Simulation summary

According to DFT-HSE06, SrGe2I6 (No. 12) (+2% biaxial strain in the (001) plane) has a calculated smallest direct gap of 3.060 eV.
At the GAM level, ordered Sc0.2In0.6Al0.2N (No. 44) shows a hole mass (harmonic mean over directions) of 0.769 m_e.
According to MACE-MPA-0 (machine-learned potential), ReO3-type titanous fluoride has a shear modulus (Hill average) of 35.13 GPa, a Young's modulus (Hill average) of 93.80 GPa, an elastic constant C11 of 215.8 GPa, an elastic constant C12 of 34.15 GPa, an elastic constant C44 of 16.24 GPa and a Poisson's ratio (Hill average) of 0.335.
According to TPSS, ordered In0.5Ga1.5O3 (No. 8) has a mean electron mass of 0.21 m_e.
According to DFT-PBEsol, TiCu2Pt (No. 123) has an energy of formation of -0.29 eV/atom.
According to DFT-HSE06, Ti6Co5Ir (No. 71) has a calculated band gap of 0.00 eV.
At the SOGGA level, In6AlAsP2Sb4 (Cm) shows an energy of formation of -0.06 eV/atom.
According to PET-MAD-S 1.6 (machine-learned potential), Mg3SnSe2Te2 (No. 160) (+1.2% biaxial strain in the (11-20) plane) has an energy relative to the unstrained cell of 2.111 meV/atom and a mean in-plane stress, positive in tension of 1.127 GPa.
According to MACE-MPA-0 (machine-learned potential), Zn2AsN3 (Cmc21) has an energy of formation of 0.03 eV/atom.
At the HSE06+D3 level, gamma-indium(II) selenide (No. 160) (-1.2% biaxial strain in the (10-10) plane) shows a calculated smallest direct gap of 1.192 eV, an energy relative to the unstrained cell of 1.331 meV/atom and a mean in-plane stress, positive in tension of -0.630 GPa. Experiment gives unstrained InSe (rhombohedral, R3m) a smallest direct gap of 1.35 eV.
According to DFT-r2SCAN, Ca3CuN2O (No. 123) has a density of states within about 0.2 eV of the Fermi level of 0.541 states/eV per atom.
At the DFT-PBEsol level, YScAu2Si2 (P3m1) (at 12 GPa) shows a density of states within about 0.2 eV of the Fermi level of 0.306 states/eV per atom.
At the DFT-HSE06 level, 8H-carborundum (+5.4% shear strain between [11-20] and [1-100]) shows an onset of strong absorption (10 per μm) of 5.688 eV, a reflectance at 589 nm of 18.52 %, a refractive index at 589 nm of 2.511, an extinction coefficient at 589 nm of 0.000, a refractive index at 193 nm of 3.593 and an extinction coefficient at 193 nm of 0.498. When unstrained SiC (6H, P63mc) is measured, the refractive index is 2.655.
At the BLYP level, MgZn5S4Se2 (No. 156) shows a hole mass (harmonic mean over directions) of 0.425 m_e.
According to MACE-MPA-0 (machine-learned potential), Zr5C4 (No. 166) has a volume of 14.6 Å³/atom.
At the HSE06+D3(BJ) level, ordered TaW0.5Mo0.5Se4 (No. 187) (-0.8% uniaxial strain along [11-20]) shows a calculated band gap of 0.00 eV.
According to DFT-HSE06, LiCuIn2Se2S2 (No. 5) has a mean electron mass of 0.19 m_e.
According to AM05, Y2Cr2C3 (No. 12) has a density of states within about 0.2 eV of the Fermi level of 0.661 states/eV per atom.
At the DFT-r2SCAN level, NbW2Mo4 (No. 12) (+1.6% uniaxial strain along [001]) shows a longest distance from Mo to its first shell of neighbours of 2.796 Å and a mean transverse strain of -0.502 %.
According to mTASK, ZnTe (zinc telluride) (No. 136) has an onset of strong absorption (10 per μm) of 3.522 eV, a reflectance at 589 nm of 19.57 %, a refractive index at 589 nm of 2.587, an extinction coefficient at 589 nm of 0.000, a refractive index at 193 nm of 2.428 and an extinction coefficient at 193 nm of 1.586. Measurements on ZnTe (F-43m) find a refractive index of 2.79 (at 1000 nm, 298 K).
At the PET-MAD-S 1.6 (machine-learned potential) level, ordered Al0.8Ga0.2P0.6As0.4 (No. 8) shows an elastic Debye temperature of 438.7 K.
According to rVV10, C20H16Cl4Cu4P4 (No. 2) has an energy of formation of -0.12 eV/atom.
According to DFT-HSE06, BaZrF6 (barium fluorozirconate) (No. 225) (-0.75% biaxial strain in the (110) plane) has a volume of 24.3 Å³/atom. When unstrained BaZrF6 (Cmme) is measured, the volume is 15.02 Å³/atom (293 K, diffraction).
According to DFT-HSE06, SnPb2TeO4Br2 (Amm2) has a mean electron mass of 0.32 m_e.